Calculated properties

We ran PET-MAD-S 1.6 (machine-learned potential) on TaZrPt2Te8 (tantalum zirconium platinum telluride) (space group P2/m) (remark: doubtful: it relaxed to a cell whose proportions differ from the given one's by over 8%; without LO-TO splitting) and found that its highest-frequency Γ mode without LO–TO splitting is 190 cm-1.
When cubic K2SiF6 (space group Fm-3m) (-1.6% axial strain in the [001] direction) is calculated with HSE06@PBE, the computed minimum direct band gap is 9.465 eV. Measurements on unstrained K2SiF6 (Fm-3m) find an optical gap of 9.6 eV (powder, 7.3 K, exciton peak in synchrotron VUV luminescence excitation spectrum).
We ran GW (G₀W₀@PBE) on Ga2S2Se (space group Imm2) (+1.2% equibiaxial strain in (100)) and found that its computed band gap is 1.58 eV.
We ran optB88-vdW on GaSc3O6 (gallium scandium oxide) (space group R3) (-0.5% equibiaxial strain in (0001)) and found that its atomic volume is 11.3 Å^3/atom.